r2SCAN+rVV10 gives B2 cadmium(II) selenide a V/N of 21.6 Å³/atom. As measured, CdSe (P63mc) has a volume of 28.05 Å³/atom (diffraction).
DFT (r2SCAN) predicts that Mn8Zn5Al3 in #139 has a V/N of 14.2 Å³/atom.
DFT (r2SCAN) gives Pa3ZrS4 in R-3m a V/N of 20.1 Å³/atom.
DFT (r2SCAN) gives MgRuO4 in I41md a V/N of 10.7 Å³/atom.
DFT (r2SCAN) predicts that CsRu(PO4)2 in #147 has a V/N of 15.5 Å³/atom.
DFT (r2SCAN) predicts that LiCeRu in #62 has a V/N of 19.6 Å³/atom.
DFT (r2SCAN) gives MgFeF6 in #102 a V/N of 12.2 Å³/atom.
r2SCAN+rVV10 gives Sr2MnAs2 in #72 a V/N of 26.9 Å³/atom.
r2SCAN+rVV10 predicts that CrNb2S4 in #9 has a V/N of 17.3 Å³/atom.
DFT (r2SCAN) predicts that Mn2FeZnC in #123 has a V/N of 11.9 Å³/atom.
DFT (PBE) gives BaMn2Sb2 in #139 a V/N of 27.1 Å³/atom.
HSEsol predicts that CaMg3Te4 in #31 has a V/N of 35.4 Å³/atom.
r2SCAN+rVV10 predicts that CeCI in #12 has a V/N of 26.5 Å³/atom.
DFT (r2SCAN) gives LaAl(BO3)2 in R-3 a V/N of 10.5 Å³/atom.
DFT (r2SCAN) predicts that NiCoSe2 in #51 has a V/N of 15.9 Å³/atom.
r2SCAN+U gives Mn2ThSiF4 in #8 a V/N of 17.0 Å³/atom.